DFT results

Task: estimate the r2SCAN result for Ni4Zn3Ga (P4/mmm, tetragonal).
Answer: formation enthalpy -0.29 eV/atom

Task: estimate the r2SCAN result for YOBr (P4/nmm, tetragonal).
Answer: B0 31 GPa

Q: What does r2SCAN give for CsNiPO4 (P-1)?
A: The magnetic moment per atom is 0.00 Bohr magnetons per atom.

Q: What does derived from the RPA on formation and cohesion (on PBEsol's orbitals) give for cubic double perovskite Sr2AlNbO6?
A: The ΔEf per O atom (RPA) is -5.40 eV.

Q: What does r²SCAN+rVV10 give for cubic perovskite CsEuF3?
A: The V/N is 21.4 Å³/atom.

When PbI2 (P-3m1) is measured, the cohesive energy is 1.97 eV per atom. When PbI2 (hexagonal, P-3m1) is measured, the density is 6160 kg/m³ (298 K).
Q: What does PBE give for PbI2 (P31c, trigonal)?
A: The density is 5.36 g/cm^3 and the E_coh per atom is 2.49 eV/atom.

Task: estimate the r2SCAN result for K3SrFeO3 (Cmcm, orthorhombic).
Answer: maximum local magnetic moment 2.50 μ_B, saturation magnetisation μ_0M_s 0.00 T and energy change from FM to the most stable non-FM ordering -13 meV per magnetic atom

As measured, CsCa2Nb3O10 (Pna21) has a band gap of 3.65 eV (powder, diffuse reflectance).
Q: What does HSE06 give for Dion–Jacobson layered perovskite CsCa2Nb3O10 (P4/mmm, tetragonal)?
A: The calculated minimum direct band gap is 3.54 eV.

Task: estimate the r2SCAN result for MoMnSi (Cmcm).
Answer: V/N 12.7 Å³/atom

Task: estimate the r2SCAN result for Ti3Re3Si2B (Pm).
Answer: magnetic moment per atom 0.00 Bohr magnetons per atom

Q: What does r²SCAN+rVV10 give for Fr2ZrAs2 (Cmc2_1, orthorhombic)?
A: The density is 5.70 g/cm^3 and the E_compound − E_competing phases is 162 meV/atom.

Task: estimate the HSE06 result for RbAuI4 (P2_1/c, monoclinic).
Answer: calculated band-gap energy 1.59 eV

Task: estimate the r²SCAN+rVV10 result for Tl3Cd2AsI4 (P-4m2, tetragonal).
Answer: formation enthalpy -0.55 eV/atom

Experiment gives Y2WO6 (P21/m) a density of 6630 kg/m³.
Task: estimate the r²SCANh result for monoclinic Y2WO6.
Answer: calculated minimum direct band gap 4.69 eV, calculated band gap with SOC 4.60 eV, density 6.83 g/cm^3 and E_compound − E_competing phases -62 meV/atom

Q: What does r2SCAN give for Li2FeO3 (C2, monoclinic)?
A: The density is 3.89 g/cm^3, the E_compound − E_competing phases is 9 meV/atom and the E_coh per atom is 4.62 eV/atom.

Task: estimate the r2SCAN result for BaGdCo2O5 (P4/mmm, tetragonal).
Answer: formation enthalpy -2.32 eV/atom